Calculations on CdHgO2 (space group P4/mmm) ((001) in-plane biaxial strain of +2.4%) with r2SCAN meta-GGA yield a computed band gap of 0.00 eV.

As measured, PbTe (Fm-3m) has a band gap of 0.32 eV (rock salt, 300 K, earlier experiment). With HSE06@PBE, we obtain for rock-salt PbTe (space group Fm-3m) a computed band gap of 1.00 eV.